| Formula | Symmetry | Theory | V/N [Å³ per atom] | measured |
|---|---|---|---|---|
| lead bromide | Cmce | DFT-LDA | 33.1 | PbBr2 (Pnma): volume = 30.34 Å³/atom (diffraction) |
| Ge₃Si₅ | Cm | DFT (PBE) | 22.8 | - |
| anatase TiO2 | I41/amd | PET-OMat-S+D3(BJ) (machine-learned potential) | 11.5 | volume = 11.36 Å³/atom (diffraction) |
| MgZn | Amm2 | PET-MAD-S 1.6 (machine-learned potential) | 18.0 | - |
| CoFe | Cmmm | EAM (force field) | 11.4 | CoFe (Pm-3m): volume = 11.66 Å³/atom (diffraction) |
| indium monotelluride | P6̄m2 | PBE+D3(BJ) | 35.0 | InTe (Fm-3m): volume = 29.22 Å³/atom (diffraction) |
| AlGaNP | P3m1 | DFT (PBEsol) | 15.4 | - |
| In₅GaSb₃As₃ | Cm | AM05 | 31.0 | - |
| NbWCN | Cm | CHGNet 0.3.0 (machine-learned potential) | 10.9 | - |
| SnGeO₄ | P4̄2₁m | DFT (PBEsol) | 10.8 | - |
| H₄Pb₂CuO₄BrCl | P4mm | DFT (PBEsol) | 14.9 | - |
| Ga2AlP2As | Cm | DFT (PBEsol) | 21.0 | - |
| HfO2 | Pca21 | MACE-MPA-0 (machine-learned potential) | 11.2 | HfO2 (P21/c): volume = 11.53 Å³/atom (diffraction) |
| CdAl2Se4 | C2 | PET-OMat-S+D3(BJ) (machine-learned potential) | 25.3 | CdAl2Se4 (I-4): volume = 25.20 Å³/atom (diffraction) |
| Zn₈SeS₃Te₄ | I4̄m2 | PET-OMAD-S (machine-learned potential) | 23.8 | - |
| Ag₂ZnSnO₄ | C2/m | MACE-MPA-0 (machine-learned potential) | 14.2 | - |
| VRuN | I-4m2 | MACE-MPA-0 (machine-learned potential) | 10.8 | - |
| zinc-blende InSb | F-43m | DFT (PBE) | 36.5 | volume = 33.85 Å³/atom (diffraction) |
| hexagonal Na3Bi | P63/mmc | DFT (PBEsol) | 30.5 | - |
| L10 CuNi | - | DFT (PBEsol) | 10.8 | - |
| ScNbS₂Se₂ | C2/m | PBE+D3(BJ) | 22.1 | - |
| BC8 silicon | - | r2SCAN meta-GGA | 18.3 | volume = 18.26 Å³/atom (diffraction) |
| HfSnO₄ | P2₁/c | MACE-MPA-0 (machine-learned potential) | 12.7 | - |
| cesium magnesium bromide | R3̄m | PBEsol+D3(BJ) | 29.7 | - |
| GeSi₃ | Cm | GFN1-xTB (tight binding) | 22.5 | - |
| In2GaAs3 | Imm2 | DFT (PBEsol) | 26.3 | - |
| CrB-type molybdenum monoboride | - | DFT-LDA | 10.0 | MoB (I41/amd): volume = 10.23 Å³/atom (diffraction) |
| Ge₂TeS | Pm | SCAN | 24.5 | - |
| Hf₃ZrAu₆In₆ | I4̄2m | DFT (PBE) | 20.4 | - |
| SiC₂N₄ | Pn3̄m | DFT (PBE) | 21.3 | - |
| InAl₂B₃N₆ | Cm | MACE-MPA-0 (machine-learned potential) | 8.9 | - |
| TiBe₃ | Immm | DFT (PBE) | 10.6 | - |